First-principles data

We ran r²SCAN on KBiW2O8 (C2/c) and found that its atomic volume is 13.8 Å³ per atom.
When Sn2Cu2U (P4/nmm) is calculated with r²SCAN, the atomic volume is 20.6 Å³ per atom.
When Pt10Li5K2 (Amm2) is calculated with PBE, the atomic volume is 18.8 Å³ per atom.
We ran r²SCAN on TlRh3C (Pm-3m) and found that its atomic volume is 13.9 Å³ per atom.
When CoFeP (Pnma) is calculated with r²SCAN, the atomic volume is 10.8 Å³ per atom.
We ran r²SCAN on NiMgLa (P-62m) and found that its atomic volume is 22.2 Å³ per atom.
We ran r²SCAN on NbSBr (I-4m2) and found that its atomic volume is 23.0 Å³ per atom.
We ran r2SCAN+rVV10 on K3BO3 (P21/c) and found that its atomic volume is 15.9 Å³ per atom.
In experiments on ZnCaF4 (I41/a), the volume is 13.00 Å³/atom (diffraction). We ran PBEsol on ZnCaF4 (I41/a) and found that its atomic volume is 12.6 Å³ per atom.
When RhErSr3O6 (R-3c) is calculated with r²SCAN, the atomic volume is 14.1 Å³ per atom.
We ran LDA on NaLi2Au (Fm-3m) and found that its atomic volume is 16.5 Å³ per atom.
Experimentally, SnNaN (P63mc) has a volume of 17.44 Å³/atom (220 K, diffraction). When SnNaN (P63mc) is calculated with r2SCAN+rVV10, the atomic volume is 17.4 Å³ per atom.